zinc-blende CdTe in F-43m, (110) surface, 4.6 Å film by PBEsol => electron affinity (EA) 3.38 eV; vs experiment: CdTe (F-43m): electron affinity = 4.28 eV
ZrSiN2F2, (010) film, about 7 Å thick (on the ordered crystal's own axes) by PW91 => electron affinity (EA) 3.22 eV
N2ScY, slab cut parallel to the (11-20) plane, about 8 Å thick, with Bi for the outermost Sc by PBE => electron affinity (EA) 1.80 eV
S3Sb2 in No. 166, two-dimensional crystal, 1 layer by r²SCAN+rVV10 => electron affinity (EA) 5.02 eV
3R-S2W, two-dimensional crystal, 4 layers by HSE06@PBE (remark: doubtful) => electron affinity (EA) 3.58 eV
delafossite AgAlO2 in R-3m, (11-20) surface, 7.3 Å film by PBE => electron affinity (EA) 3.82 eV
α-quartz O2Si in No. 154, (0001) slab, 9.1 Å film by r2SCAN => electron affinity (EA) 4.29 eV; vs experiment: O2Si (amorphous): electron affinity = 0.9 eV (300 K, approximate)
β-AsLiSe2, (010) slab, 8.1 Å film by PW91 => electron affinity (EA) 4.54 eV